celestine (SrSO4) (Pnma); rVV10; formation energy -2.32 eV per atom; vs observed: formation enthalpy -1453.1 kJ/mol, or -2.5101 eV/atom (298 K)
titanite-type CaSi2O5 (C2/c, No. 15); PBE0; formation energy -2.98 eV per atom; vs observed: CaSi2O5 (P-1): formation enthalpy -3.217 eV per atom (by high-temperature oxide melt calorimetry)
wurtzite MgTe (P63mc, No. 186); revPBE+D3; volume 32.4 Å³ per atom; vs observed: volume 32.42 Å³/atom (diffraction)
xenotime TmPO4; BLYP; formation energy -3.08 eV per atom; vs observed: formation enthalpy -1965 kJ/mol (powder, 298.15 K, oxide-melt solution calorimetry)
AlAs; DFT (LDA); isotropic shear modulus 41.2 GPa; isotropic Young's modulus 105 GPa; isotropic Poisson's ratio 0.269; elastic constant C11 112 GPa; elastic constant C12 57.0 GPa; elastic constant C13 57.0 GPa; vs observed: shear modulus 44 GPa, Young's modulus 116 GPa, Poisson's ratio 0.3 (zincblende), C11 119 GPa (zincblende, 298 K), C12 57.5 GPa (zincblende)
zinc-blende InAs (F-43m); vdW-DF-cx; lattice constant a 6.100 Å; vs observed: a = 6.04 Å (cubic)
pyrite-type MnSe2 (Pa-3, No. 205); revPBE; volume 22.2 Å³ per atom; vs observed: volume 22.02 Å³/atom (diffraction)
Mn15Si26 (I-42d); vdW-DF3-opt2; magnetic moment 0.00 μB per atom